{"compound": "1T-SnSe₂", "method": "rev-vdW-DF2", "cell volume per atom [Å3/atom]": 26.3, "experimental value": "volume 25.64 Å³/atom (diffraction)"}
{"compound": "PbAu₃Sr", "space_group": "P4/nmm", "method": "PBEsol", "remark": "without LO-TO splitting", "top zone-centre optical mode [1/cm]": 176}
{"compound": "BeSnPb₃Te₅", "space_group": "R3m", "method": "PBEsol", "enthalpy of formation [eV/atom]": -0.21}
{"compound": "Zr₃Sc₂N₄", "space_group": "P-3m1", "method": "LDA", "remark": "doubtful", "near-Fermi-level density of states (DOS, window half-width ≈ 0.2 eV) [states/eV per atom]": 0.413}
{"compound": "Mn5Pd", "space_group": "Amm2", "method": "RPA@r2SCAN", "enthalpy of formation [eV/atom]": 0.07}
{"compound": "V7Mo", "space_group": "P4/mmm", "method": "PBEsol", "near-Fermi-level density of states (DOS, window half-width ≈ 0.2 eV) [states/eV per atom]": 1.515}
{"compound": "ZnAg₂Si₂", "space_group": "C2/m", "method": "LDA", "Debye temperature (elastic) [K]": 276.9}
{"compound": "Ir₂C", "space_group": "Pnnm", "method": "v2-sregTM", "near-Fermi-level density of states (DOS, window half-width ≈ 0.2 eV) [states/eV per atom]": 0.497}
{"compound": "SnIr₇", "space_group": "Fm-3m", "system": "constrained to the Pt₇Sn lattice", "method": "WC", "near-Fermi-level density of states (DOS, window half-width ≈ 0.2 eV) [states/eV per atom]": 0.923}
{"compound": "Lu6CN2", "space_group": "C2/m", "method": "r²SCAN", "Debye temperature (elastic) [K]": 280.1}
{"compound": "Na₃ClBr₂", "space_group": "P-3m1", "method": "SCAN+rVV10", "average electron effective mass [m0]": 0.35}
{"compound": "Ga₂PdPtZr₂", "space_group": "P-6m2", "method": "SevenNet-l3i5 (machine-learned potential)", "cell volume per atom [Å3/atom]": 17.6}
{"compound": "TaZrS₂Te₂", "space_group": "P3m1", "method": "rev-vdW-DF2", "cell volume per atom [Å3/atom]": 24.2}
{"compound": "Cd₂GeO₄", "space_group": "I4/mmm", "method": "WC", "remark": "doubtful", "directionally averaged hole effective mass (harmonic mean) [m0]": 1.603}
{"compound": "PbMgK₂I₆", "space_group": "Fm-3m", "method": "MS-B86bl", "remark": "doubtful: it includes the strain energy of another functional's geometry", "enthalpy of formation [eV/atom]": -1.06}
{"compound": "GaCuAgY", "space_group": "F-43m", "method": "PET-OMat-S (machine-learned potential)", "compression modulus [GPa]": 82}
{"compound": "WMoNb₂V₄Te₁₆", "space_group": "Amm2", "method": "r2SCAN+rVV10", "net magnetization [μ_B/atom]": 0.16}
{"compound": "CuNi₃CaB", "space_group": "P6/mmm", "method": "SevenNet-0 (machine-learned potential)", "compression modulus [GPa]": 122}
{"compound": "NbVO₄", "space_group": "Cmmm", "method": "r²SCAN", "net magnetization [μ_B/atom]": 0.33}
{"compound": "Al₂Cr₄SiC", "space_group": "P-6m2", "method": "MACE-MPA-0 (machine-learned potential)", "cell volume per atom [Å3/atom]": 12.0}
{"compound": "Cs3Cu2I", "space_group": "P4/mmm", "method": "MACE-MPA-0+D3(BJ) (machine-learned potential)", "modulus of rigidity (Hill average) [GPa]": 6.08, "VRH Young's modulus [GPa]": 15.41, "elastic modulus C11 [GPa]": 21.39, "elastic modulus C12 [GPa]": 6.88, "elastic modulus C13 [GPa]": 4.10, "elastic modulus C33 [GPa]": 26.76}
{"compound": "Hf2Zr2NbS10", "space_group": "P3m1", "system": "-0.5% biaxial strain in the (0001) plane", "method": "r2SCAN+D3(BJ)", "(0001) out-of-plane strain [%]": 0.199}
{"compound": "Pr₂SeH₄", "space_group": "R-3m", "method": "HSE06", "net magnetization [μ_B/atom]": 0.57}
{"compound": "tetragonal SnTiO3", "space_group": "P4mm", "method": "AM05", "theoretical smallest valence-to-conduction band gap at the same k-point [eV]": 2.131}